DFT results

Compound; Symmetry; Functional; Remark; Result; experimental value
Mg4In3; Immm; DFT-r2SCAN; -; bulk modulus B_0 46 GPa; -
Ni2Ga3; P-3m1; DFT-r2SCAN; -; atomic volume 14 Å³/atom; volume 13.89 Å³/atom (diffraction)
Ta3Si2; P4/mbm; vdW-DF-cx; -; atomic volume 16 Å³/atom; -
Ba3SiO5; I4/mcm; DFT-HSE06; -; total (electronic + ionic) dielectric constant 28; -
Pd4S; P-42_1c; DFT-r2SCAN; -; "r2SCAN square-wire resistivity ρ (w = 8 nm, T = 300 K, any SOC correction included) 66.4 uOhm cm; Drude relaxation time at 300 K 11.4 fs; phonon-limited resistivity at 77 K from the Ziman formula (r2SCAN, including any spin-orbit correction) 10.74 uOhm cm; plasma energy ħω_p (r2SCAN) 2.67 eV; d ln ρ_e-ph/dT at T = 300 K (r2SCAN, SOC-corrected where applicable) 0.357 % per K; maximum-to-minimum directional resistivity ratio from r2SCAN with any spin-orbit coupling correction 2.07"; -
LaGaTe2; P2_1/m; r2SCAN+rVV10 with the gap of HSE06, with independent particles; -; largest principal refractive index at 1550 nm 3.96; -
Nb3Mo; Pm-3m; DFT-r2SCAN; -; "√⟨v_F²⟩ 4.80 10⁵ m/s; plasma energy along the a direction 7.14 eV; unscreened plasma frequency along b 7.14 eV; c-axis plasma frequency 7.14 eV"; -
TiAg3; P4/nmm; DFT-r2SCAN; -; "shear modulus G 36 GPa; Young's modulus E 97 GPa"; -
HgHfS2; R-3m; r2SCAN+D4; -; net magnetic moment μ 0.0 μ_B/atom; -
Al8SiO14; Pmc2_1; r2SCAN+rVV10; -; bulk modulus B_0 132 GPa; -
HoMoN2; Pnma; DFT-HSE06; 4f levels left out; calculated band gap E_g 0.0 eV; -
CaAl2Si2; P-3m1; DFT-r2SCAN; -; net magnetic moment μ 0.0 μ_B/atom; -
KSnO2; P-1; r2SCAN+rVV10; -; enthalpy of formation -1.8 eV/atom; -
beta′-LiNiPO4; -; r2SCAN+U; -; net magnetic moment μ 0.0 μ_B/atom; -
Ba8Ti3Nb4O24; P3m1; r2SCANh; without LO-TO splitting; highest phonon wavenumber at q = 0 (without LO–TO splitting) 877 1/cm; -
Ag3Sb; Pmmn; DFT-r2SCAN; -; "crystal density 9.50 g cm⁻³; signed distance to the hull of all other phases (positive above) 44 meV/atom; atomization energy per atom 2.74 eV/atom; D(E_F) 0.20 per eV per atom"; Ag3Sb (dyscrasite): density 9.74 g/cm³